Computed values

Calculations on Sr₂GaIrO₆ in C2/m, No. 12 with r²SCAN (remark: the magnetic order is undecided) yield a total magnetic moment per atom of 0.2 Bohr magnetons per atom. With Boltzmann equation in r²SCAN, we obtain for CdAlSbSe in R3m, No. 160 a relative coherence contribution to the lattice thermal conductivity at room temperature (BTE, r2SCAN) of 1.00 %, a ratio of maximum to minimum directional lattice thermal conductivity at room temperature from the Boltzmann transport equation with the r2SCAN functional of 1.21, a smallest principal value of the lattice thermal conductivity tensor at room temperature calculated with the r²SCAN functional of 7.60 W/mK, a mean ratio of phonon line width to phonon frequency at room temperature (DFT-BTE, r2SCAN) of 1.00 % and an average κL at room temperature (BTE, r2SCAN) of 8.70 W/mK. Calculations on AlVO₄ in P1̄, No. 2 with r²SCAN+U yield a volume per atom of 12 Å³/atom. With strained cells' levels (r²SCAN, without spin-orbit coupling), we obtain for MgCd₂S₃ in Cmc2₁, No. 36 a deformation potential Ξ of the conduction band of 3.5 eV. With strained cells' levels (r²SCAN, without spin-orbit coupling), we obtain for Cu2AlBSe4 in I-4 a hole deformation potential Ξh of 1.2 eV. Calculations on ScSb₃Te₆ in R3̄m, No. 166 with optB86b-vdW yield a volume per atom of 32 Å³/atom. Calculations on Cu₂BeGeSe₄ in I4̄, No. 82 with r²SCAN, at 300 K with vibrations yield a vibrationally corrected r²SCAN volume at room temperature of 20.49 Å³/atom. Calculations on Nb₅Se₄ in I4/m, No. 87 with r²SCAN+rVV10 yield an elastic shear modulus of 56 GPa and a Young's modulus of 146 GPa. Calculations on the (112̄1) surface plane of YPd₂Al₃ in P6/mmm, No. 191 with r²SCAN yield a γ_surf of 1.6 J/m². With HSE, we obtain for NaGaP in C2/m a calculated band gap of 1.0 eV. With r²SCAN+rVV10, we obtain for Cs₅Bi₂Sb₂ in C2/m, No. 12 a volume per atom of 46 Å³/atom. Calculations on ZnAlSbTe in R3m with r²SCAN+rVV10 yield a formation energy per atom of -0.4 eV per atom. With PBE0, we obtain for BaCa2Y6O12 in P-6 a calculated minimum direct band gap of 5.31 eV, a theoretical density of 5.16 g/cc and an E_compound − E_competing phases of 44 meV/atom. Calculations on SmCo₂Ge₂ in I4/mmm, No. 139 with phonons alone in PBEsol, at 300 K yield an electron MFP at room temperature of 8.7 nm. Calculations on the (310) surface plane of Ta₅W₄ in I4/mmm, No. 139 with r²SCAN yield an electron work function of 4.0 eV. Calculations on Hg₂Nb₂O₇ pyrochlore (gap: HSE06, wavelength: 589, thickness: 500) with r²SCAN with independent particles and HSE06's gap, at long wavelengths yield an index of refraction n(λ → ∞) at the independent-particle level of 2.43 and a static birefringence Δn (IPA) of 0.000. With r²SCAN, we obtain for δ1-LiZnPO₄ a bulk modulus K of 58 GPa. With r²SCAN, we obtain for BaAu₂Bi₂ in P2₁/m, No. 11 a total magnetic moment per atom of 0.0 Bohr magnetons per atom. With r²SCAN, we obtain for SrPd₅ in P6/mmm, No. 191 a bulk modulus K of 121 GPa. With HSE, we obtain for Sr₂MgWO₆ in I4/m, No. 87 a calculated minimum direct band gap of 4.50 eV. In the lab, Sr2MgWO6 (I4/m) shows an optical gap of 3.6 eV (at room temperature, from the onset of optical absorption). With Boltzmann equation in r²SCAN+rVV10, we obtain for CuMg2InSe4 in Cm a relative coherence contribution to the lattice thermal conductivity at room temperature (BTE, r2SCAN) of 2.35 %, a ratio of maximum to minimum directional lattice thermal conductivity at room temperature from the Boltzmann transport equation with the r2SCAN functional of 1.31, a r2SCAN BTE phonon thermal conductivity κph in the direction of poorest heat conduction at room temperature of 3.51 W/mK, a mode-averaged phonon linewidth normalized by frequency at room temperature in r2SCAN with van der Waals corrections of 2.3 % and an average κL at room temperature (BTE, r2SCAN) of 4.06 W/mK. With r²SCAN, we obtain for ZrNb₃C₄ in R3̄m, No. 166 a volume per atom of 12 Å³/atom. With r²SCAN, we obtain for Sc₄Co₄Ge₇ in I4/mmm, No. 139 a theoretical density of 6.78 g/cc, an E_compound − E_competing phases of -9 meV/atom, a cohesion energy of 4.71 eV per atom and a DOS at the Fermi level of 0.51 per eV per atom. Calculations on Tl2Cu2SnTe4 in Fmm2 with AMSET (on r²SCAN's bands) yield an electron mobility in the photodiode of 117.7 cm²/(V s) and a photodiode hole mobility μh of 32.4 cm²/(V s). With r²SCAN+U, we obtain for O'3-NaNiO2 in C2/m a volume per atom of 10 Å³/atom. In the lab, it shows a volume of 9.98 Å³/atom (diffraction). With r²SCAN, we obtain for PuRh₂Si₂ in I4/mmm, No. 139 a volume per atom of 17 Å³/atom. Calculations on the (0001) surface plane of Ti₅GaSb₃ in P6₃/mcm, No. 193 with r²SCAN yield a γ_surf of 1.4 J/m². Calculations on MgTi₂O₄ in R3m, No. 160 with r²SCAN yield a polarised reflectance contrast ΔR at 633 nm of 69 points, a mean interband contribution to Im ε between 800 and 2500 nm of 12.6, a volume-normalized absorption cross-section of a small spherical particle in water, averaged over λ = 700–1350 nm of 23.2 μm² per μm³ and a volume-normalized absorption cross-section of a small spherical particle in water, averaged over λ = 400–700 nm of 9.2 μm² per μm³. Calculations on IrIn in Pm-3m with r²SCAN, with independent particles yield a k (film, λ = 193 nm) of 2.21, a 193 nm refractive index (RI) of the film of 2.46 and an absorber thickness for OD = 3 at λ = 193 nm of 46 nm. Calculations on Cu2HgIn2S5 in C2221 (temperature: 300) with HSE yield a c-axis lattice thermal conductivity at room temperature from the Boltzmann transport equation with HSE06 of 2.54 W/mK. Calculations on MgMo₂O₄ in Fd3̄m, No. 227 with r²SCAN+U (remark: without scattering by spins) yield a κph,a (300 K, r2SCAN+U BTE) of 31.31 W/mK, a κ_lat,b (300 K, BTE, r²SCAN+U) of 31.31 W/mK, a c-axis lattice thermal conductivity at room temperature from the Boltzmann transport equation with r2SCAN+U of 31.31 W/mK, a maximum directional κL at room temperature from the r2SCAN+U phonon Boltzmann transport equation of 31.31 W/mK and a κl,avg (300 K, isotopically pure, BTE, r²SCAN+U) of 33.84 W/mK. Calculations on BaCuCdF₇ in P2₁/c, No. 14 with r²SCAN+U yield a total magnetic moment per atom of 0.0 Bohr magnetons per atom.